{"formula": "Lu2Ge2O5", "sg": "P-3m1", "case": "at 8 GPa", "xc": "PBE0@PBE", "computed electronic band gap [eV]": 1.97}
{"formula": "Zr2Nb3CN4", "sg": "Immm", "case": "on the lattice of Ti2Nb3CN4", "xc": "WC", "computed electronic band gap [eV]": 0.00}
{"formula": "ordered Mg₂Si₀.₅Ge₀.₅", "sg": "R3̄m", "xc": "GW (G₀W₀@PBE)", "computed electronic band gap [eV]": 0.54}
{"formula": "Pb₂ZrTiO₆", "sg": "P4/mmm", "xc": "revPBE", "computed electronic band gap [eV]": 1.69}
{"formula": "ordered Si₀.₅Ge₀.₅", "sg": "P3m1", "xc": "GW (G₀W₀@PBEsol)", "computed electronic band gap [eV]": 0.61, "lab value": "Si0.5Ge0.5 (alloy, amorphous): optical gap 1.43 eV (film, hydrogenated a-Si,Ge:H, about 50 at.% Ge, magnetron sputtered, Tauc plot)"}
{"formula": "TiSiO₄", "sg": "F4̄3m", "xc": "HSE06", "computed electronic band gap [eV]": 5.88}
{"formula": "ZrGeTe₄", "sg": "Cmc2₁", "xc": "HSE06@PBE", "computed electronic band gap [eV]": 0.71, "lab value": "optical gap 0.5 eV (roughly, an indirect gap, at room temperature, from a Tauc plot, on bulk flakes)"}
{"formula": "WSSe", "sg": "P-3m1", "xc": "PBE0@PBE", "computed electronic band gap [eV]": 1.80, "lab value": "WSSe (P3m1): optical gap 1.89 eV (film, 1 layer, 4 K, reflectance contrast and photoluminescence)"}
{"formula": "thortveitite-type Zn₂V₂O₇", "case": "(010) biaxial strain, ε∥ = +3%, ε⊥ = 0", "xc": "PBE+U", "computed electronic band gap [eV]": 2.25}
{"formula": "SrMnO3", "sg": "Pm-3m", "xc": "AM05", "remark": "not the ground state", "computed electronic band gap [eV]": 0.00, "lab value": "SrMnO3 (4H hexagonal perovskite, P63/mmc): band gap 2.5 eV (film, UV-Vis transmission)"}
{"formula": "SiC", "sg": "Amm2", "case": "+2% isotropic strain within the (001) plane", "xc": "HSE06@PBE", "computed electronic band gap [eV]": 1.06, "lab value": "unstrained SiC (phase not stated): band gap 3.2 eV"}
{"formula": "PrFe₂GaBi", "sg": "I4mm", "case": "at the lattice parameters of PrFe₂GaSb", "xc": "LDA", "remark": "doubtful; 4f levels left out", "computed electronic band gap [eV]": 0.00}
{"formula": "fluorite CaF₂", "case": "shear strain of +2.25% between the [001] and [110] directions", "xc": "GW (G₀W₀@PBE)", "computed electronic band gap [eV]": 10.62, "lab value": "unstrained CaF2 (Fm-3m): band gap 12.0 eV"}
{"formula": "HAsS₃", "sg": "R3̄", "xc": "LDA", "computed electronic band gap [eV]": 0.00}
{"formula": "InGaAl₂P₄", "sg": "P3m1", "case": "P3m1 site ordering, fraction of unlike pairs = 40%", "xc": "PBE", "computed electronic band gap [eV]": 1.22}
{"formula": "HfS₂", "case": "ultrathin sheet", "xc": "RPBE+SOC", "computed electronic band gap [eV]": 1.19}
{"formula": "CsInS2", "sg": "I-42d", "xc": "PBEsol", "computed electronic band gap [eV]": 1.91}
{"formula": "In6AlAs4Sb3", "sg": "R3m", "case": "+2% biaxial strain in the (0001) plane", "xc": "PBEsol", "computed electronic band gap [eV]": 0.00}
{"formula": "Sn8S2Se3Te3", "sg": "Pmm2", "case": "+2% biaxial strain in the (010) plane, other dimensions held", "xc": "PBE", "remark": "doubtful: the gap is so narrow that the bands may be crossed or inverted", "computed electronic band gap [eV]": 0.08}
{"formula": "BaSrHf₂O₆", "sg": "P4/mmm", "case": "+2% strain along [110], no Poisson relaxation", "xc": "HSE06@PBE", "remark": "doubtful: the cells may differ in a second way, such as a distortion that only some of them made, so their differences needn't come from the stated change", "computed electronic band gap [eV]": 5.32}
{"formula": "V₃CrO₈", "sg": "C2/m", "case": "+1.5% isotropic strain within the (100) plane", "xc": "PBE", "computed electronic band gap [eV]": 0.00}
{"formula": "Cd₃SeTe₂", "sg": "Imm2", "case": "+0.75% isotropic strain within the (001) plane", "xc": "HSE06@PBE", "computed electronic band gap [eV]": 1.28}
{"formula": "ZrSnSe4", "sg": "P-3m1", "case": "+2.4% biaxial strain in the (0001) plane", "xc": "HSE06@PBE", "computed electronic band gap [eV]": 1.00}
{"formula": "ordered GaP₀.₅As₀.₅", "sg": "Pmn2₁", "case": "+2.4% strain along [010], no Poisson relaxation", "xc": "HSE06@PBE", "computed electronic band gap [eV]": 1.69, "lab value": "unstrained GaP0.5As0.5 (alloy, F-43m): band gap 2.0 eV (300 K)"}
{"formula": "SrPbTiSnO₆", "sg": "R3m", "case": "uniaxially strained by +1.5% along [0001]", "xc": "PBE", "computed electronic band gap [eV]": 2.82}
{"formula": "orthorhombic GeS", "case": "+3.6% isotropic strain within the (100) plane", "xc": "HSE06@PBE", "computed electronic band gap [eV]": 1.97, "lab value": "unstrained GeS (Pnma): band gap 1.8 eV (300 K)"}
{"formula": "GeSiN₂O", "sg": "Cm", "xc": "HSE06@PBE", "computed electronic band gap [eV]": 5.34}
{"formula": "Ba₂ZrTiO₆", "sg": "Fm3̄m", "xc": "RPBE", "computed electronic band gap [eV]": 2.42, "lab value": "Ba2ZrTiO6 (alloy, Pm-3m): band gap 3.3 eV (diffuse reflectance)"}
{"formula": "Co10NiCu", "sg": "P3m1", "case": "+1.6% biaxial strain in the (0001) plane", "xc": "PBE", "computed electronic band gap [eV]": 0.00}
{"formula": "CaAl2ZrO6", "sg": "R32", "case": "at 4.5 GPa", "xc": "GW (G₀W₀@PBE)", "computed electronic band gap [eV]": 5.60}
{"formula": "Ta₃VO₁₀", "sg": "Pm", "case": "+3.6% isotropic strain within the (001) plane", "xc": "HSE03", "computed electronic band gap [eV]": 2.68}
{"formula": "Sr2TiSnO6", "sg": "P4/mmm", "xc": "PBEsol0", "computed electronic band gap [eV]": 4.12}